Simulation summary

With r2SCAN, we obtain for La3Re2N7 [Cmmm] a formation energy of -0.89 eV/atom.

Calculations on Gd2Pd2Cd [P4/mbm] with r2SCAN yield an average binding energy of interstitial H of 0.31 eV/atom, a volumetric strain ΔV/V0 due to filling with H of 5.0 %, a hydrogen atoms accommodated per host formula unit of 2, an E_hull of the H-filled phase (that phase excluded from the hull) of 92 meV per atom and a mean hydrogen binding energy in the H-filled host of 0.31 eV.

Calculations on λ-PrBO3 with r²SCAN+rVV10 (remark: 4f moments left out) yield a net magnetic moment μ of 0.00 μB per atom.

With r²SCAN+D4, we obtain for C6H3N2Br5 [No. 1] (spin-restricted) an atomic volume of 18.6 Å^3/atom.

Calculations on delafossite CoPdO2 with r2SCAN yield a crystallographic density Dx of 8.01 g/cc, an energy above the lowest-energy combination of other phases of -79 meV per atom, an energy of cohesion of 4.70 eV/atom and a Fermi-level density of states of 0.12 per eV per atom.

With r2SCAN, we obtain for MnNb2O6 [No. 136] a min(donor d weight at VB edge, acceptor d weight at CB edge) of 59 %.

With r²SCAN+rVV10, we obtain for BaMg5P4 [No. 13] a formation energy of -0.90 eV/atom.

Calculations on MgBeH3F7 [No. 143] with r²SCAN+rVV10 yield a computed E_gap of 8.12 eV.

With PBE, we obtain for MnIr2 [No. 62] a maximum local magnetic moment of 2.39 Bohr magnetons, a saturation magnetic polarisation Js of 0.00 T, a spin polarization ratio at the Fermi energy (absolute value) of 0.0 % and an energy gain of the FM state over the most stable alternative spin configuration of -141 meV per magnetic atom.

Calculations on Sr3CaCu [No. 166] with r2SCAN yield a computed E_gap of 0.00 eV.

With r2SCAN, we obtain for ThNiPb [No. 216] a net magnetic moment μ of 0.00 μB per atom.

Calculations on LiMnH2 [No. 166] with r2SCAN yield a maximum local magnetic moment of 3.16 Bohr magnetons, a saturation magnetic polarisation Js of 0.00 T, a spin polarization ratio at the Fermi energy (absolute value) of 0.0 % and an energy gain of the FM state over the most stable alternative spin configuration of -65.7 meV per magnetic atom.

With PBE, we obtain for Mg3SbO6 [R3] an atomic volume of 11.2 Å^3/atom.

Calculations on RbTaS3 [No. 36] with HSE06 yield a computed direct band gap of 0.90 eV.

With HSE06, we obtain for NaBH4 [No. 160] a computed direct band gap of 7.89 eV.

Calculations on Na3CrO3N [No. 31] with PBE yield a net magnetic moment μ of 0.00 μB per atom.

Calculations on A-site-ordered perovskite LaCu3Ru4O12 with r2SCAN yield a maximum local magnetic moment of 0.83 Bohr magnetons, a saturation magnetic polarisation Js of 0.22 T and a spin polarization ratio at the Fermi energy (absolute value) of 100 %.

With r2SCAN, we obtain for Re5Ru2B4 [No. 166] a net magnetic moment μ of 0.00 μB per atom.

With r2SCAN, we obtain for H2SO4 [No. 15] a crystallographic density Dx of 2.09 g/cc, an energy above the lowest-energy combination of other phases of -32 meV per atom and an energy of cohesion of 3.91 eV/atom.

With r2SCAN, we obtain for Heusler Ni2MnSn a formation energy of -0.24 eV/atom. Measurements on it find a formation enthalpy of -118.8 kJ/mol (298 K, direct reaction calorimetry).

With PBE, we obtain for cubic double perovskite Sr2CrMoO6 a formation energy of -2.46 eV/atom.

With HSE06, we obtain for KAl2(BO3)2F [No. 155] an atomic volume of 14.9 Å^3/atom.

With r2SCAN, we obtain for Ti4CrBeTe2 [No. 140] a net magnetic moment μ of 0.00 μB per atom.

Calculations on Tl2ZnSnSe4 [No. 132] with r²SCAN+rVV10 yield a net magnetic moment μ of 0.00 μB per atom.